DFT results

When β-oxygen (O) (at 1.5 GPa) is calculated with CHGNet 0.3.0+D3(BJ) (machine-learned potential), the volume is 16.5 Å³ per atom.

When Lu4ZrAg5 (P4/mmm) is calculated with HSE12s, the volume is 22.6 Å³ per atom.

When Cu4Ba4TeSSe4 (P-1, #2) is calculated with PBEsol, the volume is 24.7 Å³ per atom.

We ran PBEsol on Zr4HgC2Bi (P-6m2) and found that its volume is 17.9 Å³ per atom.

When ZnSiPSb (Cc, #9) is calculated with MACE-MPA-0 (machine-learned potential), the volume is 23.4 Å³ per atom.

When GeZr2C2Sn (I-4m2, #119) is calculated with r2SCAN, the volume is 19.4 Å³ per atom.

We ran PET-OMAD-S+D3(BJ) (machine-learned potential) on Al3B4P5As2 (Imm2, #44) (+0.75% biaxial strain in the (010) plane) and found that its volume is 15.4 Å³ per atom.

As measured, unstrained IrO2 (P42/mnm) has a volume of 10.68 Å³/atom (diffraction). When pyrite IrO2 (+1.5% biaxial strain in the (001) plane) is calculated with r2SCAN, the volume is 10.0 Å³ per atom.

When Ga3ScC3 (P6_3/mmc, #194) is calculated with PBEsol, the volume is 11.9 Å³ per atom.

We ran PBEsol on OsCoBa2O6 (I4/mmm, #139) (remark: not the ground state) and found that its volume is 12.6 Å³ per atom.

When SnAl2Co2 (P-3m1, #164) is calculated with PBEsol, the volume is 14.6 Å³ per atom.

We ran MACE-MPA-0 (machine-learned potential) on AuNi2La2 (Cmmm, #65) (-0.8% biaxial strain in the (001) plane) and found that its volume is 21.8 Å³ per atom.

We ran CHGNet 0.3.0 (machine-learned potential) on Zr3Ba4S10 (I4/mmm, #139) (-3% uniaxial strain along [110]) and found that its volume is 26.7 Å³ per atom.

When AlAg4Sc5 (P4/mmm, #123) (+1.5% biaxial strain in the (100) plane) is calculated with LDA, the volume is 18.7 Å³ per atom.

We ran PBEsol on NiPd3 (Cmmm) and found that its volume is 13.7 Å³ per atom.

Measurements on unstrained InNbO4 (P2/c) find a volume of 11.96 Å³/atom (diffraction). We ran HSE06 on InNbO4 (P2/c) (-2% biaxial strain in the (001) plane) and found that its volume is 11.8 Å³ per atom.

We ran PBEsol on BiBaK (F-43m, #216) and found that its volume is 47.1 Å³ per atom.

When Al3LaMg4 (P4/mmm, #123) is calculated with LDA, the volume is 23.0 Å³ per atom.

Measurements on GaBO3 (R-3c) find a volume of 8.53 Å³/atom (100 K, diffraction). We ran LDA on calcite-type GaBO3 and found that its volume is 8.4 Å³ per atom.

We ran BEEF-vdW on TaSn3SSe7 (P3m1) (+0.5% biaxial strain in the (0001) plane) and found that its volume is 27.9 Å³ per atom.

When K2Mg2SbBi (P4mm, #99) is calculated with MACE-MPA-0 (machine-learned potential), the volume is 33.7 Å³ per atom.

We ran r2SCAN on CePt2Zn3 (P6/mmm) (remark: doubtful) and found that its volume is 17.7 Å³ per atom.

Experiment gives unstrained La3Ga5SnO14 (P321) a volume of 13.19 Å³/atom (diffraction). When La3Ga5SnO14 (P321) (-2% biaxial strain in the (0001) plane) is calculated with HSE06, the volume is 13.0 Å³ per atom.

We ran r2SCAN on ZrV2N (P4/nmm) and found that its volume is 13.0 Å³ per atom.